First-principles data

TiGa2O4Se (Pnma) | r²SCAN+U+rVV10 | volume per atom: 13 Å^3/atom
Si3As4 (P-43m) | r2SCAN meta-GGA | volume per atom: 22 Å^3/atom
AlPO4 (I41) | r2SCAN meta-GGA | volume per atom: 14 Å^3/atom [experimental value: AlPO4 (P3121): volume 12.89 Å³/atom (diffraction)]
ordered NiTe0.5S0.5 (P1) | r²SCAN+rVV10 | volume per atom: 17 Å^3/atom
SnMn2SiO6 (Cmmm) | r²SCAN+U+rVV10 | volume per atom: 11 Å^3/atom
Pd6GeSb2 (P-62m) | r2SCAN meta-GGA | volume per atom: 17 Å^3/atom
IrScSbTe5 (C2/m) | r²SCAN+rVV10 | volume per atom: 28 Å^3/atom
Sr2MnO3 (Pca21) | r2SCAN meta-GGA | volume per atom: 16 Å^3/atom
ScAlNb2Te6 (P1) | r²SCAN+rVV10 | volume per atom: 28 Å^3/atom
Fe2ScP (Fm-3m) | r2SCAN meta-GGA | volume per atom: 12 Å^3/atom
Ac2Fe2GeSi3 (Amm2) | r2SCAN meta-GGA | volume per atom: 21 Å^3/atom
BaC2 (R-3m) | r2SCAN meta-GGA | volume per atom: 19 Å^3/atom
Y2ZrSnO6 (C2) | r2SCAN meta-GGA | volume per atom: 14 Å^3/atom
Cu2PSe4F (C2221) | r²SCAN+rVV10 | volume per atom: 22 Å^3/atom
GaO (P63/mmc), no spin | r2SCAN meta-GGA | volume per atom: 13 Å^3/atom
La2Li9As5 (P63mc) | r2SCAN meta-GGA | volume per atom: 20 Å^3/atom